Simulation summary

## monoclinic C16H8O8Th (C2/c, No. 15)
r2SCAN+rVV10 results
effective hole mass along a direction tilted 2° from the c axis: 1.3 m₀
m_h* (∥ b): 22 m₀
m_h at 2° to the (100) plane normal: 25 m₀

## monoclinic C2H8N2 (P21/c, No. 14)
r2SCAN+rVV10 results
m_h at 14° to the (100) plane normal: 1.7 m₀
m_h* (∥ b): 2.1 m₀
effective hole mass along a direction tilted 14° from the c axis: 4.3 m₀

## monoclinic C16H18Br2N2Zn (P21/m, No. 11)
r2SCAN+rVV10 results
m_h* (∥ b): 0.45 m₀
hole eff. mass (a direction): 44 m₀

## trigonal TiFe3Si2 (P-3m1, No. 164)
r2SCAN results
hole effective mass in the ab plane: 0.31 m₀
m_h* (∥ c): 0.43 m₀

## tetragonal TaVO4 (I41md, No. 109)
r2SCAN+U results
hole effective mass in the ab plane: 4.0 m₀
m_h* (∥ c): 12 m₀

## monoclinic KGaP2S7 (C2, No. 5)
r2SCAN results
m_h* (∥ b): 1.3 m₀
m_h at 19° to the (100) plane normal: 1.8 m₀
effective hole mass along a direction tilted 19° from the c axis: 11 m₀

## orthorhombic Cs2Nb4O11 (Imma, No. 74)
r2SCAN results
hole eff. mass (a direction): 3.4 m₀
m_h* (∥ c): 30 m₀

## monoclinic K2HAsO4·6H2O (Cc, No. 9)
r2SCAN results
hole eff. mass (a direction): 21 m₀
m_h* (∥ b): 28 m₀

## tetragonal Rb4IrO4 (I4/m, No. 87)
r2SCAN results
hole effective mass in the ab plane: 29 m₀

## CdWF6 (C2/m)
r2SCAN+U+rVV10 results
effective mass of holes at 11° to the a-axis: 6.5 m₀
m_h* (∥ b): 13 m₀
m_h at 11° to the (001) plane normal: 24 m₀

## monoclinic Tl6Se2S (C2/m, No. 12)
r2SCAN+rVV10 results
m_h at 19° to the (001) plane normal: 0.76 m₀
hole effective mass perpendicular to that direction: 0.38 m₀

## rhombohedral TlIn2AcBr6 (R3, No. 146)
r2SCAN+rVV10 results
hole effective mass in the ab plane: 2.2 m₀
m_h* (∥ c): 1.7 m₀

## triclinic MgZn6Mn12O24 (P1, No. 1)
r2SCAN+U results
hole mass 16° off the (010) normal: 1.1 m₀
effective mass of holes at 15° to the a-axis: 9.5 m₀

## triclinic Li2PbTiCl8 (P-1, No. 2)
r2SCAN+rVV10 results
m_h* (∥ c): 0.48 m₀
effective mass of holes at 2° to the a-axis: 3.4 m₀
hole mass 2° off the (010) normal: 10 m₀

## orthorhombic Cs2Ag2ZrTe4 (C222, No. 21)
r2SCAN+rVV10 results
m_h* (∥ b): 0.51 m₀
m_h* (∥ c): 1.0 m₀
hole eff. mass (a direction): 1.4 m₀

## triclinic Ag3(AsF6)F6 (P-1, No. 2)
r2SCAN results
effective mass of holes at 7° to the a-axis: 2.6 m₀
effective hole mass along a direction tilted 15° from the c axis: 6.0 m₀
hole mass 9° off the (010) normal: 9.2 m₀

## monoclinic ZnVCl4 (P2/m, No. 10)
r2SCAN+U+rVV10 results
effective mass of holes at 3° to the a-axis: 5.6 m₀
m_h* (∥ b): 9.2 m₀
m_h at 3° to the (001) plane normal: 40 m₀

## Bi2Te3 (R-3c)
r2SCAN+rVV10 results
hole effective mass in the ab plane: 1.4 m₀
m_h* (∥ c): 0.40 m₀
experimental value: Bi2Te3 (R-3m): hole mass 0.21 m_e (300 K); Bi2Te3 (rhombohedral, quintuple-layer structure, R-3m): hole mass 0.08 m_e (in the basal plane, cyclotron resonance)

## monoclinic CaAu(SeO3)2 (C2/c, No. 15)
r2SCAN results
m_h* (∥ b): 44 m₀

## monoclinic Ag2HfAs2O6 (C2/m, No. 12)
r2SCAN results
m_h at 18° to the (100) plane normal: 0.67 m₀
m_h* (∥ b): 1.1 m₀
effective hole mass along a direction tilted 18° from the c axis: 2.1 m₀

## monoclinic V2(PO4)3 (P21/c, No. 14)
r2SCAN+U results
m_h at 2° to the (100) plane normal: 3.1 m₀
m_h* (∥ b): 5.1 m₀
effective hole mass along a direction tilted 2° from the c axis: 7.8 m₀

## monoclinic CaLaTi2O6 (P2, No. 3)
r2SCAN+U results
hole eff. mass (a direction): 0.84 m₀
m_h* (∥ b): 7.6 m₀

## triclinic C28H14F10N4 (P-1, No. 2)
r2SCAN+rVV10 results
hole effective mass at 15° from the b axis: 10 m₀
m_h at 16° to the (100) plane normal: 23 m₀

## CrPuO6 (C2)
r2SCAN+rVV10 results
m_h* (∥ b): 10 m₀
hole eff. mass (a direction): 22 m₀
hole effective mass m_h* normal to the (001) plane: 25 m₀